orthorhombic ZnMnTe₂ in Pmmm by DFT (PBE) -> calculated band-gap energy 0.00 eV; vs observed: ZnMnTe2 (alloy, F-43m): optical gap = 2.0 eV (UV-vis-NIR absorption edge)
tetragonal HfTiS₄ in P4̄m2 by MACE-MPA-0 (machine-learned potential) -> lowest optical phonon frequency at Γ (imaginary shown as negative) 25.71 cm-1
rhombohedral Ga₂Al₂AsSb₃ in R3m, -1% biaxial strain in the (0001) plane by MACE-MPA-0 (machine-learned potential) -> V/N 28.0 Å3/atom
Hg-1223 (HgBa₂Ca₂Cu₃O₈) by DFT (PBE) -> V/N 15.5 Å3/atom
zinc blende CdS in F4̄3m by DFT-LDA -> V/N 24.2 Å3/atom; vs observed: volume = 24.81 Å³/atom (diffraction)
SnReS2Se2 in P3m1, -3% uniaxial strain along [11-20] by PBE+D3(BJ) -> strain averaged over the two transverse directions 1.212 %
rhombohedral LiMg₂Mn₃O₈ in R3m, at 10 GPa by DFT (PBEsol) -> volumetric change -5.574 %
Ga2PAs in P3m1, at 4.5 GPa by DFT (PBE) -> V/N 21.4 Å3/atom
TiCl3, sheet by DFT (PBEsol) -> work function Φ 5.12 eV
B2 CoFe by DFT (PBEsol) -> B_0 215 GPa; vs observed: bulk modulus = 188 GPa (300 K)
Hf2ZrS2Se4, sheet by r2SCAN meta-GGA -> CBM depth below vacuum 5.09 eV
hexagonal PdSe₂ in P6₃/mmc by optB88-vdW (remark: doubtful: it includes the strain energy of another functional's geometry) -> energy difference ΔE vs. the pyrite-type (Pa-3) polymorph 227.6 meV per atom
face-centered cubic Au, -2.25% biaxial strain in the (001) plane by DFT (PBEsol) -> density of states N(E) averaged over approximately E_F ± 0.2 eV 0.283 states/eV per atom, ⟨v_F⟩ 13.45 10⁵ m/s, mean in-plane stress σ_∥ (positive = tensile) -1.891 GPa
ZrAl3-type Pd₃Tl, +1.5% biaxial strain in the (110) plane by PET-OMAD-S (machine-learned potential) -> V/N 16.3 Å3/atom
monoclinic PbSiCl₆ in C2 by LAK -> orientationally averaged effective hole mass (harmonic average) 2.173 m_e
HfPtS4 in P2/m by vdW-DF-C09 -> V/N 19.6 Å3/atom